vacancy-ordered double perovskite cesium chlorostannate | r²SCAN0 | calculated band gap 5.08 eV [observed: optical gap = 4.39 eV (powder, UV-vis absorption edge)]
ordered Ge0.25Si0.75O2 (P3, No. 143) | DFT-HSE06 | calculated band gap 6.43 eV
Ti2PtNiSi4 (Pm), +0.8% biaxial strain in the (001) plane | PW91 | calculated band gap 0.00 eV
SrAg4PSb (R3m, No. 160) | revPBE | calculated band gap 0.00 eV
lanthanum ruthenium aluminum oxide (La2RuAlO6) (Fm-3m, No. 225) | DFT-HSE06 | calculated band gap 0.00 eV
corundum-type diindium trioxide | BLYP | calculated band gap 0.81 eV [observed: optical gap = 3.7 eV (corundum (α))]
zirconium monogermanide (Pnma, No. 62) | DFT (LDA) | calculated band gap 0.00 eV [observed: band gap = 0 eV (metallic, no gap)]
ordered GaP0.5As0.5 (P-4m2, No. 115), (100) biaxial strain, ε = +0.5% | HSE06@PBE | calculated band gap 1.86 eV [observed: unstrained GaP0.5As0.5 (alloy, F-43m): band gap = 2.0 eV (300 K)]
ordered YIn0.5Ga0.5O3 (P-6m2, No. 187) | HSE06@PBE | calculated band gap 3.67 eV
lithium hafnium oxide (Li8HfO6) (R-3, No. 148), external pressure of 6 GPa | HSE06@PBE | calculated band gap 7.44 eV
clinopyroxene calcium magnesium disilicate, ε_[010] = +1.5%, uniaxial | DFT-PBE | calculated band gap 4.94 eV
C15 CeMg2 | DFT-PBE | calculated band gap 0.00 eV [observed: band gap = 0 eV (MgCu2 type, a metal, no gap)]
iron platinum boride (FePt3B4) (Cm, No. 8) | DFT-r2SCAN | calculated band gap 0.00 eV
ZrTiO4 (Cmmm), -0.5% biaxial strain in the (001) plane | DFT-PBEsol | calculated band gap 2.13 eV [observed: unstrained ZrTiO4 (alloy, Pbcn): band gap = 3.65 eV (diffuse reflectance at room temperature)]
hexagonal diamond elemental silicon (P63/mmc, No. 194), ε_[1-100] = +0.5%, uniaxial | GW (G0W0@PBE) | calculated band gap 0.89 eV [observed: unstrained Si (4-layer polytype, P63/mmc): band gap = 1.2 eV (optical transmission)]
InGaAl2As3Sb (P21), at 3 GPa | DFT-HSE06 | calculated band gap 1.57 eV